AlSb, applied [110]–[001] shear of +2.25% | optB88-vdW (remark: without LO-TO splitting) | maximum zone-center phonon frequency (no LO-TO splitting): 310 1/cm; vs measured: unstrained AlSb (F-43m): highest zone-centre phonon 319 cm⁻¹ (infrared reststrahlen reflectivity)
AuFeF6 (R-3, no. 148), (10-10) plane strained biaxially by +1.6% | r²SCAN | mean atomic volume: 13.9 Å^3/atom
Ga4NAs3 (Amm2, no. 38) | SevenNet-0 (machine-learned potential) | mean atomic volume: 21.0 Å^3/atom
dolomite CaMgC2O6 (R-3), +1% uniaxial strain along [0001] | PET-OMAD-S (machine-learned potential) | average lattice thermal conductivity at room temperature: 5.798 W/m-K | κ_L (⊥ c, 300 K): 6.000 W/m-K | lattice thermal conductivity κ_L along c at room temperature: 5.395 W/m-K | directionally averaged lattice thermal conductivity at room temperature without isotope scattering: 5.829 W/m-K; vs measured: unstrained CaMgC2O6 (dolomite, R-3): thermal conductivity 5.5 W/(m K), thermal conductivity 4.7 W/(m K) (single crystal, in the basal plane, 298 K), thermal conductivity 4.3 W/(m K) (single crystal, along c, 298 K)
BaCo2Sn2 (I4/mmm) | PBEsol | stiffness matrix element C13: 49.07 GPa | stiffness matrix element C33: 77.37 GPa | stiffness matrix element C44: 19.51 GPa | largest atomic spin magnetic moment: 0.470 μB | Poisson's ratio (Voigt–Reuss–Hill average): 0.335 | longitudinal wave speed c_L in a polycrystal: 3.545 km/s
Ba2H3Br (P-3m1) | HSE06 | computed smallest valence-to-conduction band gap at the same k-point: 3.446 eV
Ge2N2O (Cmc21, no. 36), +2% strain along [010], no Poisson relaxation | BEEF-vdW | E_strain: 2.431 meV/atom | stress along the uniaxial loading direction (positive for tension): 2.993 GPa
AgCuB2S4 (I-4, no. 82), (100) plane strained biaxially by +2.4% | HSE06 (remark: without LO-TO splitting) | maximum zone-center phonon frequency (no LO-TO splitting): 663 1/cm
InIrTaLi (F-43m, no. 216) | PET-OMat-S (machine-learned potential) | longitudinal wave speed c_L in a polycrystal: 4.532 km/s | aggregate shear-wave velocity V_S: 2.395 km/s | Debye temperature from elastic wave velocities: 316.2 K
Co3PdGeSi3 (R3, no. 146) | PET-OMat-S (machine-learned potential) (remark: without LO-TO splitting) | maximum zone-center phonon frequency (no LO-TO splitting): 381 1/cm
Al4ScAs5 (I-4, no. 82) | LDA | mean atomic volume: 23.4 Å^3/atom
Zn2TlKF6 (Fm-3m, no. 225) | TM | m_e*: 0.75 m0
RuMo3CN (Imm2) | MS-B86bl | density of states N(E) averaged over approximately E_F ± 0.2 eV: 0.481 states/eV per atom
Zn3CdO4 (R3m, no. 160), (11-20) plane strained biaxially by -1.6% | r²SCAN (remark: without LO-TO splitting) | maximum zone-center phonon frequency (no LO-TO splitting): 595 1/cm
KAgSbCl6 (C2), on the lattice of KAgBiCl6 | r²SCAN (remark: doubtful: the average over energy may be far from the value at the Fermi level itself, and can even change the other way) | density of states N(E) averaged over approximately E_F ± 0.2 eV: 0.599 states/eV per atom
Cs2NaAuO (P4/mmm) | MACE-MPA-0 (machine-learned potential) | stiffness matrix element C44: 7.46 GPa | Poisson's ratio (Voigt–Reuss–Hill average): 0.277 | longitudinal wave speed c_L in a polycrystal: 2.394 km/s | aggregate shear-wave velocity V_S: 1.329 km/s | Debye temperature from elastic wave velocities: 137.6 K
SnCu2Y2 (P2/m, no. 10) | r2SCAN+D3(BJ)-ATM | mean atomic volume: 20.9 Å^3/atom
PbNiRuCd (F-43m, no. 216) | LDA | enthalpy of formation: 0.29 eV atom⁻¹
MgSbO2F (P21/m), +1% uniaxial strain along [001] | HSE06 | computed band-gap energy: 4.38 eV
WNb (Cmm2, no. 35) | HSE06 | density of states N(E) averaged over approximately E_F ± 0.2 eV: 0.613 states/eV per atom
ZrSe2 (R-3m, no. 166), +1.5% biaxial (0001) strain at constant perpendicular cell length | LDA (remark: doubtful: the gap is so narrow that the bands may be crossed or inverted) | computed band-gap energy: 0.10 eV; vs measured: unstrained ZrSe2 (P-3m1): band gap 1.2 eV
AgAuBr2Cl2 (P-1), -3% biaxial strain in the (001) plane | rVV10 | computed band-gap energy: 0.22 eV
BeNa4As2 (R-3m, no. 166) | r2SCAN+D3(BJ) | computed band-gap energy: 1.13 eV
SnPt2HfCa (I-4m2, no. 119) | PET-OMat-S (machine-learned potential) | mean atomic volume: 22.4 Å^3/atom
NbLa2LiO6 (P21/c, no. 14) | HSE06 | minimum distance from Li to its nearest neighbors: 2.154 Å | longest Li–neighbour distance in the first coordination sphere: 2.209 Å
KRbAg2Se2 (P4mm) | LDA (remark: doubtful: it includes the strain energy of another functional's geometry) | alloy formation enthalpy from the P4/nmm parent compounds KAgSe and RbAgSe: 3.710 meV/atom
Zn2ScSbS5O (P1, no. 1) | r²SCAN (remark: doubtful) | direction-averaged hole mass m_h (harmonic mean): 1.092 m0
Pb2TaO4 (I4/mmm), at 2 GPa | TM | density of states N(E) averaged over approximately E_F ± 0.2 eV: 0.382 states/eV per atom
ZnMg3O4 (Pm-3m, no. 221), uniaxially strained by -3% along [111] | r²SCAN | E_strain: 8.985 meV/atom | stress along the uniaxial loading direction (positive for tension): -9.936 GPa
PdPtCo2Si2 (P4mm, no. 99), uniaxially strained by +2.25% along [110] | SCAN | density of states N(E) averaged over approximately E_F ± 0.2 eV: 0.653 states/eV per atom
SrZnCuGe2 (I-4m2) | PBEsol | mean atomic volume: 18.7 Å^3/atom
InGa3Te2S2 (P3m1), +3.38% shear strain between [1-100] and [11-20] | LDA | E_strain: 2.287 meV/atom | shear component of the stress tensor: 0.861 GPa